First-principles data

- orthorhombic Ge₂Si (Imm2), under 2 GPa pressure: GFN1-xTB (tight binding) (remark: doubtful: the gap is so narrow that the bands may be inverted) harmonic mean of the directional hole effective masses 0.162 m0
- In2GaBAs4 (I-4), +2% biaxial strain in the (100) plane, other dimensions held: AM05 (remark: doubtful: the gap is so narrow that the bands may be inverted) electron band mass 0.03 m0
- A-type Eu2O3 (P-3m1): DFT (LDA) calculated band gap Eg 0.00 eV; vs measured: Eu2O3 (Ia-3): band gap = 4.5 eV
- monoclinic Ta₂NbCN₂ (Cm), Cm ordering, 56% unlike pairs: optB88-vdW (remark: doubtful: it includes the strain energy of another functional's geometry) ΔHf -1.04 eV/atom
- orthorhombic MgAl₃B₈ (Pmmm): DFT-PBEsol electronic DOS in a window of about ±0.4 eV centered on the Fermi energy 0.102 states/eV per atom, Hill-averaged shear modulus GH 105.9 GPa, VRH-averaged elastic modulus E 267.1 GPa
- orthorhombic Mg₃ZnTe₄ (Cmmm): DFT-PBEsol ΔHf -0.63 eV/atom
- rhombohedral Mn₂S₃ (R3̄c): DFT-PBEsol (remark: not the ground state) V/N 14.3 Å3/atom
- H2FeO2, sheet, +1% biaxial strain in its plane: WC total magnetic moment per atom 0.80 μB per atom
- monoclinic Ho₂Cr₁₂As₇ (Pm): DFT-PBE V/N 15.2 Å3/atom
- Ni2In-type CaH2 (P63/mmc): DFT (r2SCAN) V/N 11.1 Å3/atom; vs measured: CaH2 (Pnma): volume = 11.98 Å³/atom (diffraction)
- tetragonal Ba₂ZrTiO₆ (P4/mmm), ε = +3% along [110], all other strain components zero: DFT (r2SCAN) strain energy per atom 10.81 meV per atom, uniaxial stress (+ tensile, − compressive) 8.593 GPa
- trigonal YCd₂Si₂ (P3̄m1): DFT (LDA) V/N 21.1 Å3/atom
- orthorhombic PdPb₄ (Ccce), ε = +1% along [010], all other strain components zero: EAM (force field) strain energy per atom 0.340 meV per atom, uniaxial stress (+ tensile, − compressive) 0.377 GPa
- rhombohedral CoCu₂Al (R3m): PET-OMat-S (machine-learned potential) ΔHf -0.02 eV/atom
- rhombohedral SnRuN₂ (R3m): DFT-PBE (remark: doubtful: it includes the strain energy of another functional's geometry) ΔHf 0.47 eV/atom
- monoclinic Cd₄S₃Te (Cm): PBE0@PBE calculated lowest direct bandgap 1.944 eV
- half-Heusler YPtBi: PET-OMat-S (machine-learned potential) K0 79 GPa
- monoclinic AlIn₅SbAs₅ (Pm): DFT (r2SCAN) density 5.315 g/cc, mean NN distance 2.597 Å, lattice constant a 7.487 Å, lattice parameter b 4.331 Å, c-axis length 10.57 Å, β (conventional cell) 90.13 °
- monoclinic Mg₃Zn₅O₈ (Cm), -1.5% strain applied along the [100] axis: DFT-PBEsol lattice constant a 21.09 Å, lattice parameter b 3.278 Å, c-axis length 5.653 Å, density 4.643 g/cc, mean NN distance 1.969 Å, shortest O–X distance (X in the first shell) 1.960 Å
- trigonal MoSSe (P3m1): PBE+D3(BJ) calculated band gap Eg 0.35 eV; vs measured: MoSSe (P3m1): band gap = 1.96 eV (film, 1 layer, 13 K, scanning tunnelling spectroscopy)
- trigonal Mo₂S₂SeTe (P3m1): rVV10 calculated band gap Eg 0.00 eV
- L1₂-ordered Pt₃Ag, (110) in-plane biaxial strain of +1.5%, no out-of-plane cell relaxation: DFT-PBEsol lowest optical phonon frequency at Γ (imaginary shown as negative) 115.4 cm^-1
- PbCdI4 (R-3m): PBE+rVV10L electron band mass 0.46 m0
- B2 ScAg (Pm-3m): DFT (r2SCAN) K0 89 GPa